Calculations on TiAuZn (No. 99) with GGA-PBEsol yield a bulk elastic modulus of 133 GPa.
Calculations on Y2CrN (No. 12) with AM05 yield a net spin moment of 1.02 μB/atom.
With r²SCAN, we obtain for MgZn3Se4 (R3m) (remark: without LO-TO splitting) a top zone-centre optical mode of 321 cm-1.
Calculations on chalcopyrite LiGaSe2 with rev-vdW-DF2 yield a formation enthalpy of -0.90 eV per atom.
Calculations on ordered GaP0.8Sb0.2 (No. 160) (under 6 GPa pressure) with r²SCAN (remark: without LO-TO splitting) yield a top zone-centre optical mode of 409 cm-1.
With PBEsol+SOC, we obtain for HfPt3S3Se5 (No. 6) (remark: doubtful: the gap is so narrow that the bands may be crossed or inverted) a calculated band gap Eg of 0.14 eV.
Calculations on Y3Se2SF3 (R32) with HSE yield a directionally averaged hole effective mass (harmonic mean) of 0.536 m_0 and a ΔH_mix relative to YSeF (P-6m2) and YSF (P-6m2) of 6.896 meV/atom.
With BEEF-vdW, we obtain for W4Ru (No. 139) (using the W4Ag cell parameters) an electronic DOS in a window of about ±0.2 eV centered on the Fermi energy of 1.247 states/eV per atom.
With DFT-LDA, we obtain for TiNi2Pb (No. 225) a lowest optical-branch frequency at the BZ center (negative for an imaginary mode) of 112.4 cm-1.
With OFR2, we obtain for Mg2Sc2Pt3 (No. 166) an electronic DOS in a window of about ±0.2 eV centered on the Fermi energy of 0.547 states/eV per atom.
With r²SCAN, we obtain for Pd4SO3 (No. 121) a bulk elastic modulus of 156 GPa.
Calculations on Mg2Cd3Se2Te3 (No. 44) (under 8 GPa pressure) with rev-vdW-DF2 yield a calculated lowest direct band-gap energy E_dir of 1.328 eV.
With r²SCAN+SOC, we obtain for PdPt2Cu (No. 123) a volume per atom of 14.3 Å³/atom.
With r²SCAN, we obtain for GeSi5C6 (No. 25) a mass density of 3.729 g cm⁻³, a ⟨dNN⟩ of 1.889 Å, an a-axis length of 3.105 Å, a unit-cell parameter b of 9.317 Å, a cell parameter along the c axis of 4.389 Å and an avg. NN distance at the Ge site (4 neighbors) of 1.962 Å.
Calculations on Sc2SnTe4 (No. 65) with GGA-PBEsol yield a calculated band gap Eg of 0.00 eV.
Calculations on InGa3Al2As6 (Pmm2) with DD-r²SCANH yield a calculated band gap Eg of 1.48 eV.
Calculations on Li2CdSiSe4 (No. 121) with GGA-PBEsol yield a CBM effective mass of 0.19 m_0.
Calculations on TaNiSi (No. 216) with GGA-PBEsol yield an elastic stiffness coefficient c44 of 81.00 GPa, a Drude ħω_p (rms average over x, y and z) of 4.727 eV, an orientation-averaged ρλ product of 9.183 10⁻¹⁶ Ω m², a Poisson's ratio (Hill) of 0.327, a longitudinal acoustic velocity (polycrystalline average) of 5.535 km s⁻¹ and a transverse sound velocity vt of the polycrystalline aggregate of 2.807 km s⁻¹.
Calculations on Ta2NbV3Mn6 (No. 65) (biaxially strained by +3% in the (010) plane, cell otherwise fixed) with BLYP yield an electronic DOS in a window of about ±0.4 eV centered on the Fermi energy of 0.575 states/eV per atom.
Calculations on HfTiRuN3 (I4mm) (on the lattice of HfTiNbN3) with WC yield an electronic DOS in a window of about ±0.2 eV centered on the Fermi energy of 0.417 states/eV per atom.
With RS-DDH, we obtain for α-AgGaO2 (R-3m) a calculated band gap Eg of 2.23 eV. In the lab, AgGaO2 (R-3m) shows an optical gap of 2.38 eV (optical onset).
Calculations on WMoCuPt (No. 47) with PET-OMAD-S (machine-learned potential) (remark: without LO-TO splitting) yield a top zone-centre optical mode of 211 cm-1.
With rev-vdW-DF2, we obtain for Nb2W (I4/mmm) an electronic DOS in a window of about ±0.2 eV centered on the Fermi energy of 0.954 states/eV per atom and an average vF of 5.385 10⁵ m/s.
With GGA-PBEsol, we obtain for ZnPtPd2 (P4/mmm) an electron-phonon resistivity at 300 K of 12.6 micro-ohm cm.